Sc3Ir2Co (P-3m1) was studied in PBEsol+DMFT, where its largest lasting moment of a d shell in the paramagnet equals 0.452 μB and its largest instantaneous moment of a d shell equals 1.473 μB.

An Al-for-Ga substitution in GaS2 (P-1) (1 in 12) was studied in HSE06+D3(BJ), where its theoretical widest gap near the Fermi level equals 2.205 eV and its theoretical gap between filled and empty levels equals 2.205 eV.

A 2D slab of WVS4 (Pmma) (2 layers) was studied in BEEF-vdW, where its density of states within about 0.2 eV of the Fermi level equals 0.520 states/eV per atom.

Within PET-OMat-S+D3(BJ) (machine-learned potential), HgGaTeI (P3m1) is found to have an energy of formation of -0.39 eV per atom.

Within PBEsol+DMFT, Sc3FeC4 (Immm) is found to have a largest lasting moment of a d shell in the paramagnet of 0.493 μB, a largest instantaneous moment of a d shell of 1.792 μB and a mass enhancement of the quasiparticles of 1.409.

Within LDA, the WTi2O6 (10-10) surface (P-31m) (17.2 Å film) (remark: doubtful: it includes the strain energy of another functional's geometry) is found to have a surface energy of 1.79 J/m².

NaCl was studied in r²SCAN (remark: doubtful: the differences between the cells may be largely numerical noise or rounding), where its volume equals 22.1 Å³ per atom. As measured, it has a volume of 22.43 Å³/atom (diffraction).

Within r²SCAN-L, Zr6RuBi2 (P31m) is found to have a density of states within about 0.4 eV of the Fermi level of 0.923 states/eV per atom.

A Sn-for-In substitution in Mg2Pd9In (P4/mmm) (1 in 4) was studied in rMS-RPBEl, where its density of states within about 0.4 eV of the Fermi level equals 0.829 states/eV per atom.

Within r²SCAN, neutral Ge on the Ga site (site 3 of 3) in Sr2Zn3Ga4Ge (P-4m2) (30-atom cell) is found to have a density of states within about 0.4 eV of the Fermi level of 0.302 states/eV per atom.

Hf substituting for V in tetragonal zircon BiVO4 (I41/amd) (25% Hf) was studied in PBEsol+U (remark: doubtful), where its net spin moment of the cell equals 0.257 μB and its largest spin moment on one atom equals 0.029 μB.

Within LDA, a neutral Sn vacancy defect (site 2 of 2) in MgSnSb (P1) (24-atom cell, from the pure elements) (remark: doubtful: it includes the strain energy of another functional's geometry) is found to have a defect formation energy of 1.67 eV.

A neutral native Hf interstitial in Sc14HfTi (Amm2) (32-atom cell) was studied in r²SCAN, where its density of states within about 0.4 eV of the Fermi level equals 1.379 states/eV per atom.

The (100) surface of InGaPSb (Pmm2) (10.5 Å film) was studied in SOGGA, where its electron affinity equals 4.03 eV.

Within HSE06, a Sn-for-Ge substitution in ZnGePAs (I212121) (1 in 8) (remark: doubtful: it includes the strain energy of another functional's geometry) is found to have a substitution energy of 0.10 eV.

The (110) surface of TiAgAl2 (P4mm) (10.5 Å film) was studied in LDA, where its density of states within about 0.2 eV of the Fermi level equals 0.647 states/eV per atom.